{"formula": "trigonal AlWN2", "sg": "No. 156", "xc": "GGA-PBE", "formation energy from the elements [eV/atom]": -0.36}
{"formula": "monoclinic Sc4AsN3", "sg": "No. 8", "xc": "LAK", "remark": "doubtful: it includes the strain energy of another functional's geometry", "formation energy from the elements [eV/atom]": -1.55}
{"formula": "trigonal ZnCdCaSe3", "sg": "No. 156", "xc": "GW (G0W0@PBEsol)", "calculated lowest direct bandgap [eV]": 1.761}
{"formula": "2H-zinc selenide", "experiment": "ZnSe (zincblende, F-43m): highest zone-centre phonon = 207 cm⁻¹ (Raman scattering)", "xc": "PET-MAD-S 1.6+D3(BJ) (machine-learned potential)", "remark": "without LO-TO splitting", "highest phonon wavenumber at q = 0 (without LO–TO splitting) [cm^-1]": 215}
{"formula": "monoclinic NbV2TiO8", "sg": "No. 6", "case": "+3% uniaxial deformation along [001]", "xc": "LDA", "density of states within about 0.4 eV of the Fermi energy [states/eV per atom]": 0.351, "near-E_F spin polarization [%]": 40.74, "max. atomic spin moment m_s [Bohr magnetons]": 1.214}
{"formula": "ScTaO4", "sg": "P-4m2", "case": "on the lattice of YTaO4", "xc": "MS2", "remark": "doubtful", "effective mass of electrons [m0]": 0.71}
{"formula": "hexagonal YGaLu2O6", "sg": "No. 187", "xc": "MACE-MPA-0+D3(BJ) (machine-learned potential)", "modulus of rigidity (Hill average) [GPa]": 62.21, "modulus of elasticity (Hill average) [GPa]": 164.4, "elastic stiffness c11 [GPa]": 250.9, "elastic stiffness c12 [GPa]": 141.6, "elastic stiffness c13 [GPa]": 105.6, "elastic stiffness c33 [GPa]": 194.2}
{"formula": "orthorhombic In5Y3N8", "sg": "No. 35", "case": "(001) in-plane biaxial strain of +2.4%", "xc": "GGA-PBE", "remark": "doubtful", "m_h* (harmonic average over directions) [m0]": 0.536}
{"formula": "hexagonal VBiSe4", "sg": "No. 187", "xc": "PBE+D3(BJ)", "density of states within about 0.2 eV of the Fermi energy [states/eV per atom]": 0.536, "near-E_F spin polarization [%]": -10.93, "max. atomic spin moment m_s [Bohr magnetons]": 0.954}
{"formula": "tetragonal Ga3AsSb2", "sg": "No. 119", "case": "(001) in-plane biaxial strain of +1.5%", "xc": "GGA-PBEsol", "length of lattice vector a [Å]": 4.290, "lattice parameter c [Å]": 17.57, "mass per unit volume [g cm⁻³]": 5.417, "mean NN distance [Å]": 2.580, "shortest Ga–neighbor distance in the first coordination shell [Å]": 2.524, "longest center-to-vertex distance in the Ga coordination polyhedron [Å]": 2.636}
{"formula": "monoclinic Ni4CoFe5", "sg": "No. 10", "case": "(001) in-plane biaxial strain of -0.5%", "xc": "MEAM (force field)", "strain energy [meV per atom]": 0.615, "mean biaxial stress (tension positive) [GPa]": -1.727}
{"formula": "Hf4CAs4", "sg": "I4/mmm", "xc": "GGA-PBEsol", "formation energy from the elements [eV/atom]": -0.29}